According to DD-RSH-CAM, Cu2CdHfSe4 (I-42m) (-1% uniaxial strain along [001]) has a calculated smallest valence-to-conduction band gap at the same k-point of 2.456 eV.
At the PBEsol level, trigonal Rb2SnPbAsBi (No. 156) (P3m1 configuration, 50% heteroatomic pairs) shows a formation energy from the elements of -0.27 eV atom⁻¹.
According to r2SCAN, tetragonal B7NAs6 (No. 119) has a density of 5.109 g cm⁻³, an average nearest-neighbor distance of 2.000 Å, a lattice parameter a of 3.290 Å, a unit-cell edge length c of 32.38 Å and an average nearest-neighbor distance at the 4-coordinate As site of 2.042 Å.
At the PBEsol level, ZrGe (Pnma) shows a Debye temperature from elastic wave velocities of 411.2 K.
At the PET-MAD-S 1.6 (machine-learned potential) level, cubic WRh3 (No. 221) shows a V/N of 14.1 Å3/atom. Experiment gives WRh3 (P63/mmc) a volume of 14.00 Å³/atom (diffraction).
According to HSE06, tetragonal HfTiNbSn (No. 99) (+1.6% (001) biaxial strain) has a mean density of states in a window of roughly ±0.2 eV centred on E_F of 0.466 states/eV per atom, a Fermi velocity averaged over the Fermi surface of 4.928 10⁵ m/s, an E(ε) − E(0) of 6.926 meV/atom and an average in-plane stress (tensile positive) of 3.320 GPa.
At the MACE-MPA-0 (machine-learned potential) level, GaAl4As4Sb (Imm2) (+0.75% biaxial strain in the (001) plane) shows a V/N of 24.6 Å3/atom.
According to SevenNet-0 (machine-learned potential), tetragonal CrMnPt6 (No. 123) (+2% (110) biaxial strain) has an E(ε) − E(0) of 9.101 meV/atom and an average in-plane stress (tensile positive) of 4.906 GPa.
At the HSEsol level, a two-dimensional crystal of GeBiSbTe4 (both in-plane lattice constants changed by +3.6%) shows a calculated smallest valence-to-conduction band gap at the same k-point of 0.506 eV.
According to mTASK, orthorhombic Pb3STe2 (No. 71) (remark: doubtful) has a directional harmonic mean hole mass ⟨1/m_h*⟩⁻¹ of 0.148 m0.
At the PBEsol level, Ba4CdO5 (I4/m) (remark: doubtful) shows a directional harmonic mean hole mass ⟨1/m_h*⟩⁻¹ of 1.175 m0.
According to r2SCAN, cubic BaTaO3 (No. 221) has a lattice parameter a of 4.096 Å, a density of 8.851 g cm⁻³ and an average nearest-neighbor distance of 2.218 Å.
At the PBEsol+D3(BJ) level, rhombohedral InH3 (indium trihydride) (No. 167) (at 10 gigapascals) shows a mean density of states in a window of roughly ±0.2 eV centred on E_F of 0.053 states/eV per atom.
According to revTPSS, monoclinic ZrMoWO8 (No. 8) has an electron effective mass m* of 0.83 m0.
According to PBEsol, Ca4Ir2PdPtN4 (Fmmm) has a mean density of states in a window of roughly ±0.4 eV centred on E_F of 0.368 states/eV per atom.
According to r2SCAN, orthorhombic Ir7Ag (No. 42) (remark: doubtful: it includes the strain energy of another functional's geometry) has a formation energy from the elements of 0.24 eV atom⁻¹.